First-principles data

Q: What does PBE0 give for monoclinic NaBa$_{17}$Ca$_{9}$O$_{27}$ (space group Cm, monoclinic)?
A: The theoretical energy band gap is 0.63 eV.

Q: What does r²SCAN give for CeNb2N4 (space group Cmcm)?
A: The modulus of rigidity is 138 GPa and the elastic modulus (E) is 345 GPa.

Q: What does r²SCAN give for monoclinic Cu$_{2}$HgGeSeS$_{3}$(11-1) surface (space group Cm, monoclinic)?
A: The E$_{surf}$ is 0.44 J m⁻².

Q: What does GGA-PBEsol give for HfGa (space group Pnma)?
A: The atomic volume is 18.1 Å³/atom.
As measured, HfGa (Pbcm) has a volume of 18.35 Å³/atom (diffraction).

Task: estimate the r²SCAN result for trigonal ZnAl$_{2}$(01-11) surface (space group P-3m1, trigonal).
Answer: E$_{vac}$ − E$_{F}$ 4.05 eV

Task: estimate the r²SCAN result for LaFeAsO (space group P4/nmm).
Answer: bulk elastic modulus 82 GPa
As measured, it has a bulk modulus of 100 GPa (powder).

Q: What does r²SCAN give for orthorhombic Dy$_{6}$RuCd$_{5}$ (space group Cmmm, orthorhombic)?
A: The modulus of rigidity is 31 GPa and the elastic modulus (E) is 80 GPa.

Task: estimate the r²SCAN result for hexagonal ZrMoN$_{2}$ (space group P-6m2, hexagonal).
Answer: magnetic moment per atom 0.00 μB per atom

Q: What does r²SCAN give for monoclinic PtTh$_{4}$Te$_{4}$ (space group C2/m, monoclinic)?
A: The heat of formation is -1.38 eV/atom.

Task: estimate the r²SCAN result for Fe3Co (space group P4/mmm).
Answer: largest local moment 2.87 μB, spontaneous magnetization 2.48 T, magnitude of the spin polarization at the Fermi level 18 % and energetic preference for ferromagnetism over the lowest-lying alternative ordering 220 meV per magnetic atom
Experiment gives Fe3Co (phase not stated) a saturation magnetisation of 2.504 T (298 K).

Task: estimate the r²SCAN+rVV10 result for monoclinic Sr$_{2}$LaBiO$_{6}$ (space group P2$_{1}$/c, monoclinic).
Answer: heat of formation -2.66 eV/atom

Task: estimate the r²SCAN+rVV10 result for tetragonal MgHgCd$_{2}$Te$_{4}$ (space group I-4, tetragonal).
Answer: atomic volume 34.3 Å³/atom

Q: What does r²SCAN give for triclinic Cu$_{2}$Te$_{2}$Se (space group P-1, triclinic)?
A: The atomic volume is 24.4 Å³/atom.

Task: estimate the GGA-PBEsol result for monoclinic GaZr$_{3}$Te$_{3}$ (space group P2$_{1}$/m, monoclinic).
Answer: bulk elastic modulus 62 GPa

Q: What does HSE give for monoclinic Sr$_{7}$CaTi$_{12}$O$_{32}$ (space group Cm, monoclinic)?
A: The theoretical energy band gap is 4.54 eV.

Task: estimate the r²SCAN result for stannite-type Ag$_{2}$ZnSnS$_{4}$ (face: (0 0 1)).
Answer: relative area of the {001} form in the equilibrium morphology 20 %

Task: estimate the r²SCAN result for a neutral La-site vacancy in tetragonal LaRh$_{2}$Ge$_{2}$ (space group I4/mmm, tetragonal).
Answer: change in net magnetic moment per vacancy 0.00 μB

Q: What does r²SCAN give for tetragonal LaMg$_{6}$Zn$_{2}$(100) surface (space group P4/mmm, tetragonal)?
A: The E$_{surf}$ is 0.94 J m⁻².

Q: What does r²SCAN give for a S interstitial in monoclinic Hf$_{5}$O$_{2}$N$_{5}$ (space group C2/m, monoclinic)?
A: The S–host binding energy for a single guest atom is -4.06 eV, the relaxation volume of one S interstitial is 17.5 Å^3 and the net cell magnetic moment change ΔM for one added S atom is 0.00 μB.

Task: estimate the r²SCAN result for orthorhombic NbNiB$_{3}$ (space group Cmcm, orthorhombic).
Answer: theoretical energy band gap 0.00 eV

Task: estimate the r²SCAN+rVV10 result for cubic Na$_{2}$Sn$_{2}$Se$_{3}$(301) surface (space group I2$_{1}$3, cubic).
Answer: E$_{surf}$ 0.42 J m⁻²

Task: estimate the r²SCAN result for cubic TiFe$_{5}$ (space group F-43m, cubic).
Answer: magnetic moment per atom 1.93 μB per atom

Task: estimate the RPBE result for cubic Ti$_{2}$WIn(110) surface (space group Fm-3m, cubic) (slab: large).
Answer: RPBE-calculated hydrogen adsorption energy ΔE_H* -1.00 eV, RPBE-calculated chlorine adsorption energy ΔE_Cl* -2.15 eV and RPBE adsorption energy of H relative to that of Cl 1.15 eV

Task: estimate the r²SCAN result for tetragonal NiPd$_{4}$ (space group I4/mmm, tetragonal).
Answer: bulk elastic modulus 184 GPa

Q: What does RPBE give for the (100) surface of CaNiGe (space group P4/nmm) (slab: large)?
A: The RPBE-calculated chlorine adsorption energy ΔE_Cl* is -2.21 eV, the E$_{ads}$ of OH (RPBE) is -1.62 eV and the RPBE adsorption energy of Cl relative to that of OH is -0.589 eV.

Q: What does r²SCAN give for double perovskite Ca$_{2}$NiOsO$_{6}$?
A: The modulus of rigidity is 60 GPa and the elastic modulus (E) is 160 GPa.

Task: estimate the r²SCAN result for tetragonal Sr$_{3}$SnCl$_{8}$(111) surface (space group I4/mmm, tetragonal).
Answer: E$_{surf}$ 0.25 J m⁻²

Task: estimate the HSE result for rhombohedral Tl$_{2}$Zr(BO$_{3}$)$_{2}$ (space group R-3m, rhombohedral).
Answer: theoretical direct band gap 4.78 eV and theoretical band gap with SOC 4.52 eV

Q: What does r²SCAN give for Cl as a dilute alloying solute in trigonal Hf$_{2}$TiC$_{3}$ (space group P-3m1, trigonal)?
A: The enthalpy of solution of Cl substituting for C is -1.11 eV, the solution energy of Cl on the C site at saturation is 1.40 eV and the misfit volume of substitutional chlorine on the carbon sublattice is 10.5 Å^3.

Task: estimate the r²SCAN result for tetragonal ScPd$_{4}$Au$_{4}$(101) surface (space group I4/mmm, tetragonal).
Answer: E$_{surf}$ 1.47 J m⁻²

Task: estimate the optB86b-vdW result for cubic Cs$_{2}$AgBiBr$_{6}$ (space group Fm-3m, cubic).
Answer: atomic volume 35.8 Å³/atom

Task: estimate the r²SCAN result for rhombohedral SrAl$_{2}$Sb$_{2}$O$_{7}$(11-20) surface (space group R32, rhombohedral).
Answer: E$_{surf}$ 0.83 J m⁻²